- monoclinic ordered Ga<sub>0.75</sub>Al<sub>0.25</sub>P<sub>0.5</sub>As<sub>0.5</sub> (space group Cm, monoclinic): AM05 computed band gap E<sub>g</sub> 1.02 eV
- Ga3As2Sb (space group Imm2): PBE0 computed band gap E<sub>g</sub> 1.69 eV
- cubic GaPt<sub>3</sub> (space group Pm-3m, cubic), on the lattice of Fe3Ga: AM05 computed band gap E<sub>g</sub> 0.00 eV
- orthorhombic B<sub>4</sub>ThTi (space group Cmmm, orthorhombic): BLYP computed band gap E<sub>g</sub> 0.00 eV
- alpha-AgAlO<sub>2</sub>: HSEsol computed band gap E<sub>g</sub> 2.70 eV [observed: band gap 3.2 eV (3-layer polytype, powder, diffuse reflectance)]
- rhombohedral GeN<sub>2</sub>Zn (space group R3m, rhombohedral): HSE06 computed band gap E<sub>g</sub> 0.51 eV [observed: GeN2Zn (Pna21): band gap 3.2 eV]
- Mo<sub>2</sub>S<sub>4</sub>SeTaTe, ultrathin sheet: revPBE computed band gap E<sub>g</sub> 0.00 eV
- 1T-Se<sub>2</sub>Ti, -1.2% biaxial strain in the (0001) plane: r2SCAN+rVV10 computed band gap E<sub>g</sub> 0.00 eV [observed: unstrained Se2Ti (1T, normal state (1x1x1), P-3m1): band gap 0.07 eV (300 K, earlier equilibrium experiments)]
- cubic Ga<sub>2</sub>O<sub>7</sub>Si<sub>2</sub> (space group Fd-3m, cubic), at 6 GPa: r2SCAN computed band gap E<sub>g</sub> 2.49 eV
- monoclinic InN<sub>2</sub>Y (space group Cm, monoclinic): PBEsol computed band gap E<sub>g</sub> 1.17 eV
- monoclinic CNNbTi (space group Cm, monoclinic), -0.75% biaxial strain in the (001) plane: PBEsol computed band gap E<sub>g</sub> 0.00 eV
- Ge2SSe, sheet, +4% uniaxial strain along a shortest lattice vector: LDA computed band gap E<sub>g</sub> 0.99 eV